Calculated properties

With r2SCAN meta-GGA, we obtain for the barium zirconium ruthenium oxide Ba4ZrRu3O12 [#166] a modulus of elasticity in shear of 45 GPa and a Young's modulus E of 122 GPa.
With r2SCAN+rVV10, we obtain for Gd2C [R-3m] a net spin moment of 5.18 Bohr magnetons per atom. Measurements on it find a saturation moment per atom of 5.2 μB (anti-CdCl2-type layered rhombohedral, single crystal, 2 K, vibrating sample magnetometry).
Calculations on alpha-Zn2V2O7 [C2/c] with HSE06 hybrid DFT yield a computed min. direct gap of 4.15 eV.
With r2SCAN meta-GGA, we obtain for the strontium copper chromium oxide Sr7Cu16CrO24 [#8] a cell volume per atom of 13.0 Å^3/atom.
With r2SCAN+rVV10, we obtain for intermetallic CaZnBi2 [#139] (remark: with spin-orbit coupling) an E_compound − E_competing phases of 57 meV per atom.
Calculations on intermetallic Co4Pt5 [#139] with r2SCAN meta-GGA yield a crystallographic density Dx of 16.50 g/cm³, an E_compound − E_competing phases of 49 meV per atom, an E_coh of 5.35 eV atom⁻¹ and a density of states at the Fermi energy of 0.73 per eV per atom.
Calculations on calcium ferrite(130) [#63] with r2SCAN+U+rVV10 yield a γ_surf of 1.11 J m⁻².
With DFT-LDA, we obtain for aluminum phosphate [#4] a K0 of 14 GPa. In experiments on AlPO4 (berlinite, P3121), the bulk modulus is 36 GPa (single crystal, isothermal, K' assumed 4, diamond anvil cell XRD).
With r2SCAN+rVV10, we obtain for the (100) surface of Mg2ZnTe3 [Cmc21] a semilocal ionization energy of 5.92 eV and an electron affinity Eea calculated with a semilocal XC functional of 3.19 eV.
With r2SCAN meta-GGA, we obtain for Co3Ru4 [R-3m] (remark: the magnetic order is undecided) a net spin moment of 0.17 Bohr magnetons per atom.
With r2SCAN meta-GGA, we obtain for the (0001) surface of CoNi8 [P-3m1] a γ_surf of 2.04 J m⁻².
With r2SCAN+rVV10, we obtain for the magnesium indium chloride Mg3In2Cl8 [#12] a formation energy from the elements of -1.82 eV atom⁻¹.
With r2SCAN meta-GGA, we obtain for Sc6O [P-31m] a crystallographic density Dx of 3.24 g/cm³, an E_compound − E_competing phases of 17 meV per atom, an E_coh of 4.76 eV atom⁻¹ and a density of states at the Fermi energy of 0.78 per eV per atom.
Calculations on the rubidium selenide Rb2Se5 [#19] with r2SCAN+rVV10 yield a crystallographic density Dx of 4.29 g/cm³, an E_compound − E_competing phases of -13 meV per atom and an E_coh of 2.88 eV atom⁻¹.
Calculations on the copper nickel gallium oxide Cu8NiGa7O16 [#1] with r2SCAN meta-GGA yield a largest atom-resolved magnetic moment of 1.48 μ_B, a spontaneous magnetization of 0.09 T and a FM stabilisation energy against the most favourable competing order of 5 meV per magnetic atom.
Calculations on the (001) facet of magnesium mercury sulfide MgHgS2 [#115] with r2SCAN+rVV10 yield an electron affinity Eea calculated with a semilocal XC functional of 4.71 eV and a semilocal ionization energy of 6.22 eV.
Calculations on Zr7Pd16TlGa8 [Fm-3m] with DFT (PBEsol) yield a modulus of elasticity in shear of 10 GPa and a Young's modulus E of 31 GPa.
Calculations on the (021) facet of rubidium mercury selenide Rb2HgSe2 [#72] with r2SCAN+rVV10 yield a γ_surf of 0.28 J m⁻².
Calculations on the magnesium nickel oxide Mg2Ni3O8 [#12] with HSEsol yield a cell volume per atom of 9.3 Å^3/atom.
Calculations on C14 Laves phase Mg2Cu3Si(10-11) with r2SCAN meta-GGA yield a γ_surf of 1.51 J m⁻².
With the Bethe-Salpeter equation (on r2SCAN's bands), we obtain for the lithium magnesium aluminum hydride LiMgAlH6 [#150] a Bethe-Salpeter binding energy Eb of the first singlet exciton of 0.465 eV, a splitting between the lowest singlet and the first non-dark singlet of 0.000 meV and an exciton singlet–triplet splitting of 158.4 meV.
With r2SCAN meta-GGA, we obtain for the (150) facet of niobium tungsten boride NbWB [#63] a WF of 4.65 eV.
Calculations on Sb5Se8(100) [#216] with RPBE yield a RPBE ΔE_ads(*H) of -0.124 eV, a RPBE adsorption energy of CO of -0.02 eV and a ΔE(*H) − ΔE(*CO) (GGA-RPBE) of -0.11 eV.
With r2SCAN+rVV10, we obtain for the sodium magnesium antimonide NaMgSb [#129] a net spin moment of 0.00 Bohr magnetons per atom.